## In5Sc3O12 in R-3
r²SCAN results
atomic volume: 12.7 Å³/atom

## WScMgLiN4 in Pc
r²SCAN results
atomic volume: 12.3 Å³/atom

## La4CaN4 in I4/m
r²SCAN results
atomic volume: 20.3 Å³/atom

## Y3ScSi4O14 in P2
r²SCAN results
atomic volume: 12.6 Å³/atom

## Sc4Y2Si6O21 in C2/m
r²SCAN results
atomic volume: 12.0 Å³/atom

## AlGaI4 in Pnna
r²SCAN results
atomic volume: 42.0 Å³/atom

## TiTaBi2 in P4mm
r²SCAN+D4 results
atomic volume: 24.7 Å³/atom

## Ga3Co2Mn5V2 in Immm
r²SCAN results
atomic volume: 12.9 Å³/atom

## ZnNdPO in R-3m
HSE06 results
atomic volume: 17.8 Å³/atom

## gold(I) sulfide in Pn-3m
r²SCAN results
atomic volume: 24.5 Å³/atom
measured: volume 21.09 Å³/atom (diffraction)

## Nb2Ti2Zn2CaO12 in R-3
HSE06 results
atomic volume: 11.7 Å³/atom

## CaRhSn2 in Cmcm
r²SCAN results
atomic volume: 22.2 Å³/atom